First-principles data

## tetragonal Cr3NiRh12 (#123)
r²SCAN results
magnetic moment: 0.0 μB per atom

## tetragonal Ta3Fe5B2 (#127)
r²SCAN results
magnetic moment: 0.0 μB per atom

## hexagonal Hf6FeSn2 (#189)
r²SCAN results
magnetic moment: 0.1 μB per atom

## Ti2MoTe6 (C2/m)
r2SCAN+rVV10 results
magnetic moment: 0.0 μB per atom

## Ni5Ir (Cmmm)
r²SCAN results
magnetic moment: 0.8 μB per atom

## hexagonal ZrCo6Si4 (#187)
r²SCAN results
magnetic moment: 0.0 μB per atom

## orthorhombic La2Co2SiC (#71)
r²SCAN results
magnetic moment: 0.0 μB per atom

## KMn5Br12 (C2/m)
r2SCAN+U+rVV10 results
magnetic moment: 1.3 μB per atom

## PaTe2I2 (C2/m)
r2SCAN+rVV10 results
magnetic moment: 0.0 μB per atom

## tetragonal La5CoIn (#123)
r²SCAN results
magnetic moment: 0.0 μB per atom

## tetragonal V5Mo4Fe (#123)
r²SCAN results
magnetic moment: 0.0 μB per atom

## orthorhombic Fe12SiB5 (#71)
r²SCAN results
magnetic moment: 1.5 μB per atom

## monoclinic Ba2Fe2Si2C (#12)
r²SCAN results
magnetic moment: 0.0 μB per atom

## orthorhombic Fe3Ga (#71)
r²SCAN results
magnetic moment: 1.9 μB per atom

## orthorhombic VPd5Pt6 (#71)
r²SCAN results
magnetic moment: 0.0 μB per atom

## tetragonal Ba3GaO5 (#140)
r²SCAN results
magnetic moment: 0.1 μB per atom

## orthorhombic V3Ga2Al (#65)
r²SCAN results
magnetic moment: 0.0 μB per atom

## orthorhombic Rb7ZrP4 (#31)
r2SCAN+rVV10 results
magnetic moment: 0.1 μB per atom

## orthorhombic CrNiAs (#62)
r²SCAN results
magnetic moment: 1.0 μB per atom
lab value: CrNiAs (P-62m): saturation moment per atom = 0.3713 μB (powder, 4.2 K, SQUID magnetometry)

## monoclinic Ni2Pd3Pt2 (#12)
r²SCAN results
magnetic moment: 0.5 μB per atom

## cubic CrFeSb (#216)
r²SCAN results
magnetic moment: 0.4 μB per atom

## monoclinic C12H12CoN8 (#14)
r2SCAN+rVV10 results
magnetic moment: 0.0 μB per atom

## tetragonal NiAu (#129)
r²SCAN results
magnetic moment: 0.0 μB per atom

## monoclinic NaMn2InBr6 (#15)
r2SCAN+U+rVV10 results
magnetic moment: 0.0 μB per atom

## tetragonal VMnRuAl (#99)
r²SCAN results
magnetic moment: 0.5 μB per atom

## Zr5Co3 (P63/mcm)
r²SCAN results
magnetic moment: 0.0 μB per atom

## monoclinic VBrCl3 (#11)
r2SCAN+U+rVV10 results
magnetic moment: 0.0 μB per atom

## Cd2PdPuO6 (C2/m)
r²SCAN results
magnetic moment: 0.0 μB per atom

## Li4FeCr3O8 (C2/m)
r2SCAN+U results
magnetic moment: 0.0 μB per atom

## monoclinic Sr2CoTaO6 (#12)
r2SCAN+U results
magnetic moment: 0.0 μB per atom

## cubic V2MnFe (#225)
r²SCAN results
magnetic moment: 0.2 μB per atom

## rhombohedral Ni3Pd2 (#166)
r²SCAN results
magnetic moment: 0.0 μB per atom